When Ba₄TeSI₂ in Imma, No. 74 is calculated with MACE-MPA-0 (machine-learned potential), the V/N is 40.9 Å3/atom.

We ran rVV10 on C16H11BrO in P21/c (at 1 GPa) and found that its V/N is 9.6 Å3/atom. Experiment gives C16H11BrO (P21/c) at ambient pressure a volume of 10.64 Å³/atom (153 K, diffraction).